Simulation summary

## Rb2ZrBr6 (Fm-3m)
r²SCAN+rVV10 results
formation enthalpy: -1.86 eV atom⁻¹

## LaUSb2S2 (P4/nmm)
DFT (r2SCAN) results
formation enthalpy: -1.56 eV atom⁻¹

## Ag7Ni2Cl11 (C2/m)
r²SCAN+U results
formation enthalpy: -0.70 eV atom⁻¹

## La2AuI2 (R-3m)
r²SCAN+rVV10 results
formation enthalpy: -1.29 eV atom⁻¹

## CsCd4Sb3 (R-3m)
r²SCAN+rVV10 results
formation enthalpy: -0.26 eV atom⁻¹

## Be3SiB2 (Pn-3m)
DFT (PBE) results
formation enthalpy: -0.01 eV atom⁻¹

## YRuCdH6 (F-43m)
DFT (r2SCAN) results
formation enthalpy: -0.32 eV atom⁻¹

## NaCr4VS8 (Cm)
DFT (r2SCAN) results
formation enthalpy: -1.12 eV atom⁻¹

## Li2Mn4CdP4 (P222)
DFT (r2SCAN) results
formation enthalpy: -0.60 eV atom⁻¹

## Lu2U3O10 (P-1)
DFT (r2SCAN) results
formation enthalpy: -3.74 eV atom⁻¹

## Fe5F12 (Cmmm)
r²SCAN+U results
formation enthalpy: -2.54 eV atom⁻¹

## Na2AgI4 (P1)
DFT (r2SCAN) results
formation enthalpy: -0.92 eV atom⁻¹

## Lu(OH)3 (P63)
r²SCAN+D4 results
formation enthalpy: -2.08 eV atom⁻¹

## YAgTe2 (P3m1)
optB86b-vdW results
formation enthalpy: -0.88 eV atom⁻¹

## Sc2Br3 (C2/m)
r²SCAN+rVV10 results
formation enthalpy: -1.62 eV atom⁻¹

## FePdF5 (C2/c)
DFT (r2SCAN) results
formation enthalpy: -2.06 eV atom⁻¹

## Ta3WMoC4 (R3m)
DFT (r2SCAN) results
formation enthalpy: -0.46 eV atom⁻¹

## Hf3Os2RhP3 (Amm2)
DFT (r2SCAN) results
formation enthalpy: -1.05 eV atom⁻¹

## TlAsF6 (R-3m)
DFT (PBE) results
formation enthalpy: -2.14 eV atom⁻¹

## silicon arsenide (SiAs) (R3m)
DFT (r2SCAN) results
formation enthalpy: -0.11 eV atom⁻¹

## Cu2Si2O5 (P-1)
DFT (r2SCAN) results
formation enthalpy: -2.08 eV atom⁻¹

## MgFeSn6O8 (C2/m), no spin
r²SCAN+rVV10 results
formation enthalpy: -1.51 eV atom⁻¹

## CsAlCl4 (I-4)
DFT (r2SCAN) results
formation enthalpy: -2.08 eV atom⁻¹

## CaGa2 (I4_1/amd)
DFT (r2SCAN) results
formation enthalpy: -0.56 eV atom⁻¹
expt.: CaGa2 (P63/mmc): formation enthalpy -116 kJ/mol, or -0.402 eV per atom (give or take 0.05, at 298 K, by liquid-gallium solution calorimetry)

## ScOs2O6 (C2/m)
DFT (r2SCAN) results
formation enthalpy: -1.82 eV atom⁻¹

## barium metatantalate (BaTa2O6) (Fm-3m)
DFT (r2SCAN) results
formation enthalpy: -3.21 eV atom⁻¹

## (ClO2F)2(Cl2)(ClF3)2 (P-1)
r²SCAN+rVV10 results
formation enthalpy: -0.47 eV atom⁻¹

## mercury selenide (HgSe) (P4)
DFT (r2SCAN) results
formation enthalpy: -0.17 eV atom⁻¹
expt.: HgSe (sphalerite, F-43m): formation enthalpy -58.6 kJ/mol, or -0.304 eV/atom

## Y3C4S (Immm)
DFT (r2SCAN) results
formation enthalpy: -0.86 eV atom⁻¹

## Co2(AsO4)Cl (I4_1/amd)
r²SCAN+U results
formation enthalpy: -1.29 eV atom⁻¹

## cadmium bromide (CdBr2) (P-3m1)
HSEsol results
formation enthalpy: -1.01 eV atom⁻¹
expt.: CdBr2 (C19, R-3m): formation enthalpy -316.2 kJ/mol (298.15 K)

## corundum-type vanadium(III) oxide (R-3c)
DFT (r2SCAN) results
formation enthalpy: -2.65 eV atom⁻¹
expt.: formation enthalpy -1219 kJ/mol (298 K, Kubaschewski thermochemical tables)